Formula	Space group	Case	Functional	Atomic volume [Å³/atom]	measured
Ag₂TiLi	Fm3̄m	-	PET-OMAD-S (machine-learned potential)	15.8	-
L10 FeNi	P4/mmm	-	MACE-MPA-0 (machine-learned potential)	11.4	volume 11.49 Å³/atom (diffraction)
Ge₂SiN₄	P2₁/m	-0.8% biaxial strain in the (010) plane	DFT (PBE)	12.0	-
SnSi2	I4/mmm	-	PET-OMAD-S (machine-learned potential)	18.8	-